First-principles data

metallic lead (Fm-3m, no. 225), at 2 GPa by GGA-PBEsol => volume 28.9 Å³/atom; vs experimental value: Pb (Fm-3m) at ambient pressure: volume 30.32 Å³/atom (diffraction)
B3 beryllium telluride, at 2 GPa by GGA-PBEsol => bulk modulus 69 GPa; vs experimental value: BeTe (F-43m) at ambient pressure: bulk modulus 66.8 GPa
zircon-type lutetium orthophosphate (I4_1/amd, no. 141) by GGA-PBEsol => shear modulus (Hill average) 72.13 GPa, Young's modulus (Hill average) 187.7 GPa, elastic constant C11 293.8 GPa, elastic constant C12 32.74 GPa, elastic constant C13 104.1 GPa; vs experimental value: shear modulus 73.3 GPa (Hill average of elastic constants measured by Brillouin scattering), Young's modulus 192.1 GPa (Hill average of elastic constants measured by Brillouin scattering), C11 320 GPa (Brillouin scattering), C12 36 GPa (Brillouin scattering), C13 115 GPa (Brillouin scattering)
Ti3NbN4 (P4/mmm) by GGA-PBEsol => bulk modulus 309 GPa
rock salt barium monotelluride (Fm-3m, no. 225) by DFT-LDA => volume 40.6 Å³/atom; vs experimental value: volume 42.62 Å³/atom (diffraction)
rubidium fluosilicate (Fm-3m, no. 225), with the lattice vectors of K2SiF6 by GW (G0W0 from PBE) => calculated band gap 12.20 eV
TaVMoP3 (P3m1, no. 156) by PET-OMat-S (machine-learned potential) => formation energy -0.78 eV/atom
SrZn2As2 (P-3m1, no. 164) by GGA-PBEsol => density 5.588 g/cm³, mean distance to the nearest neighbour 2.641 Å, lattice constant a 4.191 Å, lattice constant c 7.195 Å, mean distance from the As site to its 4 nearest neighbours 2.539 Å; vs experimental value: a = 4.223, c = 7.268 Å (powder X-ray diffraction)